DFT results

According to PET-OMAD-S+D3(BJ) (machine-learned potential), vacancy-ordered double perovskite cesium hexachlorostannate ((001) in-plane biaxial strain of +1%) (remark: without LO-TO splitting) has a highest optical phonon frequency at Γ of 302 cm⁻¹. In experiments on unstrained Cs2SnCl6 (vacancy-ordered double perovskite, Fm-3m), the highest zone-centre phonon is 308 cm⁻¹ (powder, Raman spectroscopy).